First-principles data

## In2Al3Sb2As3 (space group R3m)
LAK results
electron effective mass: 0.10 mₑ

## ScB12 (space group Fm-3m), -1.5% biaxial strain in the (110) plane
DFT (PBEsol) results
volumetric mass density: 2.972 g/cm^3
average nearest-neighbor distance ⟨d_NN⟩: 1.748 Å
smallest first-neighbour distance of boron: 1.651 Å
longest B–X distance (X = first-shell neighbor): 1.763 Å
relative change in the (110) interplanar spacing: 0.515 %
experiment: unstrained ScB12 (cubic, Fm-3m): density = 2.836 g/cm³ (X-ray density)

## BaZnAsF (space group P4/nmm)
PBEsol+D3(BJ) results
calculated band gap E_g: 0.20 eV

## K2Mn4Zn2O7 (space group P4_2/mnm, no. 136)
PBE+U results
ΔE_f: -1.81 eV per atom

## NaSn2As2 (space group R-3m, no. 166)
rev-vdW-DF2 results
lattice parameter a: 4.050 Å
c lattice constant: 27.62 Å
volumetric mass density: 5.210 g/cm^3
average nearest-neighbor distance ⟨d_NN⟩: 2.788 Å
experiment: a = 4.006, c = 27.581 Å (diffraction)

## MnFe4 (space group I4/mmm, no. 139), -1% biaxial strain in the (001) plane
CHGNet 0.3.0 (machine-learned potential) results
cell volume per atom: 10.7 A^3/atom

## CuBiTe2 (space group R3m), at 3 GPa
DFT (PBE) results
mean density of states in a window of roughly ±0.2 eV centred on E_F: 0.361 states/eV per atom
mean Fermi velocity ⟨v_F⟩: 4.287 10⁵ m/s

## beta-LiAl, +1.5% biaxial strain in the (001) plane
r2SCAN meta-GGA results
calculated band gap E_g: 0.00 eV
experiment: unstrained LiAl (NaTl type, Fd-3m): band gap = 0 eV (metallic, no gap)

## Si4C3Ge (space group P3m1, no. 156), at 4.5 GPa
rev-vdW-DF2 results
lattice parameter a: 3.016 Å
c lattice constant: 12.78 Å
volumetric mass density: 3.646 g/cm^3
average nearest-neighbor distance ⟨d_NN⟩: 1.940 Å
smallest first-neighbour distance of silicon: 1.856 Å
longest Si–X distance (X = first-shell neighbor): 1.893 Å

## AlB4As5 (space group R3m, no. 160)
GFN1-xTB (tight binding) results
mean density of states in a window of roughly ±0.2 eV centred on E_F: 0.058 states/eV per atom

## ordered ZnSe0.25Te0.75 (space group P3m1, no. 156)
DFT (PBEsol) results
remark: doubtful
mean clamped-ion dielectric constant: 8.710
n_avg (long-wavelength limit, mean over directions): 2.951

## Ni2Cu3Al3 (space group P4mm, no. 99)
WC results
mean density of states in a window of roughly ±0.2 eV centred on E_F: 0.403 states/eV per atom

## rock-salt GdS, +3% biaxial strain in the (11-20) plane, other dimensions held
DFT (PBEsol) results
largest on-site spin moment: 6.716 Bohr magnetons
strain energy per atom: 23.65 meV atom⁻¹
direction-averaged in-plane stress σ_ip (positive for tension): 5.735 GPa

## ordered Hf0.4Zr0.6O2 (space group R-3m, no. 166), +3% biaxial strain in the (11-20) plane, other dimensions held
DFT (PBE) results
remark: doubtful
strain energy per atom: 30.83 meV atom⁻¹

## Ba2NiAs2O8 (space group C2/m)
PBE+U results
ΔE_f: -2.31 eV per atom

## TiNiGe2 (space group Pmn2_1, no. 31), -2.25% uniaxial strain along [100], other dimensions held
DFT (PBE) results
mean density of states in a window of roughly ±0.2 eV centred on E_F: 0.471 states/eV per atom
strain energy per atom: 5.442 meV atom⁻¹
stress along the uniaxial loading direction (positive for tension): -5.283 GPa

## CuInO2 (space group P4mm, no. 99)
DFT (PBE) results
ΔE_f: -0.68 eV per atom

## AlYLu2O6 (space group R32, no. 155)
SevenNet-l3i5+D3(BJ) (machine-learned potential) results
ΔE_f: -3.31 eV per atom

## Cu2ReBr6, two-dimensional structure
DFT (PBE) results
ionisation energy: 5.63 eV

## CaSO4 (space group F-43m, no. 216)
HSE06 hybrid DFT results
calculated smallest direct gap: 6.568 eV

## HfV2O6 (space group C222, no. 21), -3% biaxial strain in the (100) plane
SevenNet-l3i5 (machine-learned potential) results
strain energy per atom: 6.398 meV atom⁻¹
direction-averaged in-plane stress σ_ip (positive for tension): -1.606 GPa

## zinc-blende InSb
PET-OMat-S (machine-learned potential) results
remark: without LO-TO splitting
highest optical phonon frequency at Γ: 161 cm^-1
experiment: highest zone-centre phonon = 179.5 cm⁻¹ (300 K, THz-TDS and far-FTIR reflectivity)

## RbPbI2Br (space group P4/mmm, no. 123), at 1 GPa
DFT-LDA results
calculated smallest direct gap: 1.199 eV

## Sr3HfMn2O9 (space group P-3m1, no. 164)
PBE+U results
cell volume per atom: 12.7 A^3/atom

## Pb2TiSnO6 (space group P4/mmm, no. 123)
DFT (PBEsol) results
electron effective mass: 0.29 mₑ

## GeSc2Te4 (space group R3m, no. 160)
rVV10 results
mean density of states in a window of roughly ±0.2 eV centred on E_F: 0.211 states/eV per atom

## BiYO2Te (space group I4mm, no. 107), +1.6% uniaxial strain along [100]
PET-OMat-S+D3(BJ) (machine-learned potential) results
cell volume per atom: 19.6 A^3/atom

## ZrTa (space group Cmmm, no. 65)
MACE-MPA-0 (machine-learned potential) results
remark: doubtful: it relaxed to a cell whose proportions differ from the given one's by over 8%
Hill shear modulus: 34.67 GPa
aggregate Young's modulus Y (VRH): 95.54 GPa
Poisson's ratio (Voigt–Reuss–Hill average): 0.378
polycrystalline P-wave velocity: 3.983 km s⁻¹
polycrystalline transverse sound velocity: 1.765 km s⁻¹
Debye temperature from elastic wave velocities: 217.4 K

## Ni3Ga4 (space group C2/m)
PET-OMat-S (machine-learned potential) results
ΔE_f: -0.27 eV per atom

## monoclinic NiWO4, spins alternating (100) planes
r2SCAN meta-GGA results
magnetic moment: 0.00 μ_B/atom

## YRe2SiC (space group Cmcm, no. 63), +1% biaxial strain in the (001) plane
PET-OMat-S (machine-learned potential) results
cell volume per atom: 15.9 A^3/atom

## ordered Ge0.75Si0.25 (space group R3m, no. 160)
MACE-MPA-0 (machine-learned potential) results
cell volume per atom: 22.5 A^3/atom